Within PET-OMat-S (machine-learned potential), FeBi₂ [I4/mcm] is found to have a min. optical phonon freq. at Γ (imag. as negative) of -69.49 cm-1.
The (11-20) surface of FeCoPt [P-6m2] (10.2 Å thick film) was studied in DFT-r2SCAN, where its surface energy σ equals 2.0 J/m^2.
Substitutional gallium on the silicon site in HfNi₄Si₂ [P4₂/mnm] (substitution level 1/8) was studied in GAM, where its energy of substitution equals 1.6 eV.
Within r2SCAN+rVV10, a neutral rubidium vacancy (4-fold site) in Rb₃NiO₂ [P4₁2₁2] (periodic cell with 24 atoms) is found to have a cell spin magnetic moment of 5 μB and a maximum site-projected spin moment of 1.072 μB.
Substitutional germanium on the silicon site (8-fold site) in Ru₅Si₃ [Pbam] (substitution level 1/12) was studied in HISS, where its density of electronic states g(E) within roughly 0.4 eV on either side of the Fermi level equals 0.368 states/eV per atom.
Within DFT-r2SCAN, a neutral Au vacancy (next to 6 Au, 4 Ni and 4 Zn) in NiAu4Zn3 [P4/mmm] (32-atom cell, from the pure elements) is found to have an energy of formation of 1.0 eV.
Substitutional cobalt on the nickel site in MgNi₂ [Fd-3m] (substitution level 1/16) was studied in HSEsol (remark: doubtful), where its cell spin magnetic moment equals 9.743 μB.
Within DFT-r2SCAN, the (100) surface of Pd₅In₂Ge [Pbam] (14.0 Å thick film) is found to have a surface energy σ of 1.0 J/m^2.
Y3RhAlIn2Ge2 [Ama2] was studied in DFT-r2SCAN, where its density of electronic states g(E) within roughly 0.4 eV on either side of the Fermi level equals 0.307 states/eV per atom and its mixing energy relative to Y₃RhAl₃Ge₂ and Y₃RhIn₃Ge₂ in the P-62m structure equals 3.883 meV/atom.
Within rev-vdW-DF2, HfTe₃ [P2₁/m] is found to have a density of electronic states g(E) within roughly 0.4 eV on either side of the Fermi level of 0.326 states/eV per atom.
The (100) surface of La₃Bi₂Te [Immm] (9.2 Å thick film) was studied in DFT-HSE06, where its density of electronic states g(E) within roughly 0.2 eV on either side of the Fermi level equals 0.479 states/eV per atom.
Within DFT-PBEsol, substitutional nickel on the chromium site in CrMnRh₄Al₂ [P4/mmm] (substitution level 1/4) is found to have a density of electronic states g(E) within roughly 0.4 eV on either side of the Fermi level of 0.704 states/eV per atom, a spin polarization around the Fermi energy of 58.87 %, a cell spin magnetic moment of 26.39 μB and a maximum site-projected spin moment of 3.573 μB.
Within B3LYP, substitutional antimony on the niobium site in ScNbO₄ [Pnc2] (substitution level 1/8) is found to have a theoretical largest eigenvalue gap in the neighborhood of the Fermi level of 5.047 eV and a theoretical HOMO-LUMO energy gap ΔE_HL of 5.047 eV. In the lab, ScNbO4 (P2/c) shows an optical gap of 4.8 eV (from a fit with excitons, not a Tauc plot, at room temperature, by diffuse reflectance, on a powder).
Cd substituting for Cu in LaNi4Cu [F-43m] (1 in 4) was studied in DFT-PBEsol, where its unit-cell parameter a equals 6.944 Å, its ⟨d⟩ from the doped site to its 16 NNs equals 2.933 Å and its change in cell volume per atom equals 1.879 %.
Within TASK, substitutional tantalum on the titanium site in HfW₂TiSi₄ [Pm] (substitution level 1/4) is found to have a density of electronic states g(E) within roughly 0.4 eV on either side of the Fermi level of 0.301 states/eV per atom.
Within AM05, a neutral Pd interstitial in Y4Pd3Cu [Pmm2] (32-atom cell) is found to have a density of electronic states g(E) within roughly 0.4 eV on either side of the Fermi level of 0.677 states/eV per atom.